Within r²SCAN+D3(BJ), δ-gallium selenide (ε_[11-20] = -2%, uniaxial) is found to have a strain energy of 3.076 meV per atom and an applied uniaxial stress (σ > 0 for tension) of -2.044 GPa.

Sr2CdBi2 (space group Cmc21) (on the lattice of Sr2MgBi2) was studied in r²SCAN0, where its calculated energy band gap equals 1.24 eV.

Within HSE06, AgCNS (space group Pnnm) (+1.5% biaxial strain in the (001) plane, other dimensions held) is found to have a calculated energy band gap of 3.38 eV. Measurements on AgCNS (C2/c) find a band gap of 3.4 eV (powder, nanostructure, diffuse reflectance).

Ti3Pt (space group Pm-3n) (+2% biaxial strain in the (111) plane) was studied in HSE06, where its lowest zone-centre optic mode frequency (negative when imaginary) equals 113.0 cm-1.

RuCuAl (space group Fmmm) was studied in HSE06, where its formation energy equals -0.09 eV/atom.

SrCa4Bi2O2 (space group Pmm2) was studied in MACE-MPA-0 (machine-learned potential), where its bulk modulus K equals 45 GPa.

Within LDA, IrNiCu4 (space group P4/mmm) is found to have a density of electronic states g(E) within roughly 0.4 eV on either side of the Fermi level of 0.826 states/eV per atom.

beta-yttrium pyrosilicate was studied in PBEsol, where its isotropic shear modulus μ (Hill approximation) equals 59.50 GPa, its Young's modulus E in the Hill approximation equals 157.0 GPa, its νH equals 0.319, its aggregate compressional wave velocity VP equals 7.457 km s⁻¹, its transverse sound velocity vt of the polycrystalline aggregate equals 3.842 km s⁻¹ and its θD from elastic constants equals 545.3 K. Experimentally, it has a shear modulus of 65 GPa, a Young's modulus of 188 GPa (beta (type C), ceramic, 300 K, nanoindentation) and a Poisson's ratio of 0.32.